DFT results

With r2SCAN, we obtain for Cu₆InBi (Pmm2) a calculated density of 9.807 g/cm3, a mean nearest-neighbor separation of 2.581 Å, an a-axis lattice constant of 4.242 Å, a b-axis length of 5.520 Å, a lattice parameter c of 5.098 Å and a mean distance between the indium site and the 12 closest atoms of 2.796 Å.

With PBE+D3(BJ), we obtain for GaB₅N₄P₂ (Amm2) (external pressure of 1 GPa) a mean atomic volume of 12 A^3/atom.

Calculations on TlPbI3 (Pm-3m) with PBE yield an electron band mass of 0.17 m₀.

Calculations on a two-dimensional crystal of In₂TeSe (biaxially strained in plane by +1%) with PBEsol yield an E_vac − E_CBM of 3.8 eV.

Calculations on LiV4Cr3O12 (P1) with PBE+U yield a ΔEf of -2.3 eV atom⁻¹.

Calculations on In2Ga3As5 (I-4m2) (+1.5% uniaxial strain along [110]) with PBEsol yield a lowest optical phonon frequency at Γ (imaginary shown as negative) of 45.15 cm⁻¹.

With MACE-MPA-0 (machine-learned potential), we obtain for MoSnSe₄ (Imma) a lowest optical phonon frequency at Γ (imaginary shown as negative) of -146.9 cm⁻¹.

Calculations on SrSnHf₂O₆ (P4/mmm) with PBEsol yield an elastic stiffness coefficient c33 of 367.0 GPa, an elastic stiffness coefficient c44 of 71.03 GPa, a Poisson's ratio (Voigt–Reuss–Hill average) of 0.276, a longitudinal wave speed cL in a polycrystal of 6.180 km s⁻¹, a vt (polycrystal) of 3.439 km s⁻¹ and a Debye temperature from elastic wave velocities of 476.1 K.

Calculations on a sheet of V2O5 (+1.5% uniaxial strain along a shortest lattice vector) with HSE06 yield an E_vac − E_CBM of 6.3 eV.

Calculations on WMoO₆ (Imma) with r2SCAN (remark: doubtful) yield an electron band mass of 0.26 m₀.

Calculations on cubic rhenium trioxide (Pm3̄m) (under uniaxial strain of +2% in the [001] direction, other dimensions fixed) with r2SCAN (remark: doubtful) yield a DOS within ~0.2 eV of EF of 0.224 states/eV per atom.

With LDA, we obtain for FeGeSi (Ima2) (spins antiparallel between neighbouring (001) planes) a calculated energy band gap of 0.0 eV.

With PW91, we obtain for Al₃P₂As (P3m1) (-3.6% biaxial (0001) strain at constant perpendicular cell length) a calculated energy band gap of 1.0 eV.

Calculations on Al₂AsSb (R3m) (+1.6% biaxial (0001) strain at constant perpendicular cell length) with PBE+D3 (remark: doubtful: it includes the strain energy of another functional's geometry) yield an energy relative to the unstrained structure of 11.92 meV per atom.

With SevenNet-0 (machine-learned potential), we obtain for zinc-blende tantalum carbide (external pressure of 3 GPa) a mean atomic volume of 14 A^3/atom. When TaC (Fm-3m) at ambient pressure is measured, the volume is 11.04 Å³/atom (diffraction).

With HSE06@PBE, we obtain for a two-dimensional crystal of Mo₂SeS₃ (uniaxial strain of +2.4% parallel to the shortest primitive vector, no Poisson relaxation) (remark: doubtful) an E_vac − E_CBM of 3.6 eV.

Calculations on K₂FeCoSe₄ (C2) (+1.2% equibiaxial strain in (001)) with MACE-MPA-0 (machine-learned potential) yield an energy relative to the unstrained structure of 0.773 meV per atom and an average in-plane normal stress (+ tensile, − compressive) of 0.385 GPa.

Calculations on HfSTe (P3m1) (+1% uniaxial strain along [11-20]) with PBE+D3(BJ) yield an average transverse strain of -0.177 %.

With PBEsol, we obtain for MnFe2Al (I4/mmm) a bulk modulus B0 of 227 GPa.

With PBEsol, we obtain for Cu₂Mn₂AsSb (P4mm) (+1.2% [001] uniaxial strain) (remark: not the ground state) an average transverse strain of -0.626 %.

Calculations on cubic perovskite BiAlO₃ (starting from the Pm-3m structure) with HSE06@PBE yield a calculated lowest direct bandgap of 3.042 eV.

Calculations on In₃Bi (Fm3̄m) with PBEsol yield a DOS within ~0.2 eV of EF of 0.548 states/eV per atom.

Calculations on Ni3Sn-type La3Al (P63/mmc) with PET-OMat-S (machine-learned potential) yield a ΔEf of -0.2 eV atom⁻¹.

Calculations on rhombohedral lanthanum aluminate (+2% equibiaxial strain in (0001)) with LDA yield a hole conductivity effective mass (directional harmonic mean) of 1.038 m₀, an energy relative to the unstrained structure of 11.14 meV per atom and an average in-plane normal stress (+ tensile, − compressive) of 8.563 GPa.

With r2SCAN, we obtain for HfCo₂PdSi₄ (Pm) (-1.5% equibiaxial strain in (010)) a DOS within ~0.2 eV of EF of 0.417 states/eV per atom, an energy relative to the unstrained structure of 4.865 meV per atom and an average in-plane normal stress (+ tensile, − compressive) of -3.510 GPa.

With PBE+U, we obtain for Na₃Ni₃CrO₈ (R3̄m) an a-axis lattice constant of 5.929 Å and a lattice parameter c of 16.36 Å.

With RPBE, we obtain for HgGaTe₂ (R3̄m) an average Fermi velocity of 11.55 10⁵ m/s.

With SevenNet-l3i5 (machine-learned potential), we obtain for CsPbCl₂Br (P4/mmm) (-1% [100] uniaxial strain) an energy relative to the unstrained structure of 0.545 meV per atom and a uniaxial normal stress (compression negative) of -0.448 GPa.

With TPSS, we obtain for Ti₃NbSi₄ (Pmmm) a ΔEf of -0.5 eV atom⁻¹.

With PBEsol, we obtain for FeB-type TiSi (Pnma) (+3% biaxial strain in the (100) plane) a DOS within ~0.2 eV of EF of 0.328 states/eV per atom, an energy relative to the unstrained structure of 22.34 meV per atom and an average in-plane normal stress (+ tensile, − compressive) of 8.093 GPa.

Calculations on Zintl phase sodium thallide (+2% equibiaxial strain in (110)) with PBE yield a mean atomic volume of 29 A^3/atom. In experiments on unstrained NaTl (Fd-3m), the volume is 25.97 Å³/atom (diffraction).

Calculations on HfZr₂O₆ (C2) (-1.2% [100] uniaxial strain) with PBE0@PBE yield a calculated energy band gap of 6.9 eV.